Computed values

Task: estimate the WC result for MoIr2 in P6/mmm (remark: doubtful: it includes the strain energy of another functional's geometry).
Answer: E_form -0.1 eV/atom

Task: estimate the PET-OMat-S (machine-learned potential) result for Pb₃MgSnSe₅ in #160.
Answer: volume per atom 28 Å3/atom

Q: What does PET-OMat-S (machine-learned potential) give for t-HfO₂ (+0.8% strain applied along the [110] axis)?
A: The volume per atom is 11 Å3/atom.
Experimentally, unstrained HfO2 (P21/c) has a volume of 11.53 Å³/atom (diffraction).

Task: estimate the optB88-vdW result for VCoGe₂ in #129 (under biaxial strain of +1% in the (001) plane).
Answer: DOS within ~0.2 eV of E_F 0.826 states/eV per atom, strain energy 2.341 meV atom⁻¹ and mean in-plane stress σ_∥ (positive = tensile) 2.520 GPa

Q: What does HSEsol give for MgIn₂O₄ in #64 (cell parameters taken from MgLa₂O₄)?
A: The calculated band gap is 1.5 eV.

Q: What does PET-OMat-S (machine-learned potential) give for RhCu11 in C2/m?
A: The bulk modulus B_0 is 149 GPa.

Task: estimate the DFT-r2SCAN result for YCoIn₅ in #123 (under uniaxial strain of +2.4% in the [001] direction, other dimensions fixed).
Answer: DOS within ~0.2 eV of E_F 0.352 states/eV per atom, strain energy 5.051 meV atom⁻¹ and applied uniaxial stress (σ > 0 for tension) 2.936 GPa

Task: estimate the PET-OMat-S (machine-learned potential) result for BaYSi₄ in #191.
Answer: volume per atom 22 Å3/atom